Computed values

Within GGA-PBEsol, chalcopyrite silver gallium ditelluride (remark: without LO-TO splitting) is found to have a highest-frequency Γ mode without LO–TO splitting of 200 cm^-1.
Within HSE06@PBE, ordered Cd0.25Zn0.75Se0.125S0.625Te0.25 in #35 ((001) in-plane biaxial strain of +2%) is found to have a calculated energy gap of 1.74 eV.
Within r2SCAN+D3(BJ), RbAgCuBr4 in #131 ((100) in-plane biaxial strain of +1%) is found to have a calculated energy gap of 0.00 eV.
Within GGA-PBE, ordered Ta0.5Nb0.5P in #44 ((001) in-plane biaxial strain of +2%) is found to have a mean atomic volume of 16.3 A^3/atom.
A two-dimensional structure of H2FeO2 (in-plane strain: +0.5%, biaxial) was studied in LDA (remark: without LO-TO splitting), where its highest-frequency Γ mode without LO–TO splitting equals 3580 cm^-1.
Within PBE+D3(BJ), VAsCl in Amm2 (-1.5% biaxial strain in the (100) plane) is found to have a maximum first-shell bond length around arsenic of 2.587 Å and an ε_⊥ (normal to the (100) plane) of 0.941 %.
Sn2Ge2Se3Te in Pm (-0.8% uniaxial strain along [010]) was studied in rev-vdW-DF2, where its maximum first-shell bond length around tin equals 3.496 Å and its strain averaged over the two transverse directions equals 0.228 %.
Within PBE+D3(BJ), Al2NP in #115 is found to have a bulk modulus K of 122 GPa.
Within vdW-DF, HfVO4 in #115 is found to have a DOS near E_F (about ±0.2 eV) of 0.265 states/eV per atom, a spin polarization near the Fermi level of 100 % and a maximum site-projected spin moment of 1.022 Bohr magnetons.
rutile TiO2 in P42/mnm (+0.5% biaxial strain in the (001) plane) was studied in GGA-PBEsol, where its mean atomic volume equals 10.4 A^3/atom. Experiment gives unstrained TiO2 (P42/mnm) a volume of 10.38 Å³/atom (diffraction).
Within GGA-PBE, Ga5Al2P2As5 in #160 (-1.5% axial strain in the [1-100] direction) is found to have an a of 3.972 Å, a c-axis lattice parameter of 68.96 Å, a density of 4.394 g/cc, a mean NN distance of 2.429 Å, a minimum first-shell distance around Al of 2.411 Å and a maximum first-shell bond length around aluminum of 2.482 Å.
Mn2SnMoO7 in #8 (+2% (001) biaxial strain, out-of-plane dimension fixed) was studied in LDA, where its total magnetic moment per atom equals 0.91 μ_B/atom.
ordered W0.5Mo0.5O3 in #99 was studied in r²SCAN, where its calculated energy gap equals 0.47 eV.
chalcopyrite silver indium disulfide was studied in GGA-PBE, where its elastic stiffness constant C33 equals 64.35 GPa, its elastic stiffness constant C44 equals 22.80 GPa, its VRH Poisson's ratio equals 0.361, its longitudinal wave velocity of the polycrystalline aggregate equals 3.953 km s⁻¹, its transverse wave speed c_T in a polycrystalline solid equals 1.845 km s⁻¹ and its Debye temperature (elastic) equals 210.8 K. When it is measured, the Debye temperature is 201 K (chalcopyrite).
Pb3Se2Te in #164 ((0001) in-plane biaxial strain of -0.75%) was studied in MACE-MPA-0 (machine-learned potential), where its lowest zone-center optical phonon frequency (negative if imaginary) equals 38.57 cm^-1.
Within LDA, MnCoNi2 in Pmmm is found to have a DOS near E_F (about ±0.2 eV) of 1.412 states/eV per atom, an average band velocity magnitude at E_F of 1.930 10⁵ m/s, a spin polarization near the Fermi level of 1.77 % and a maximum site-projected spin moment of 2.667 Bohr magnetons.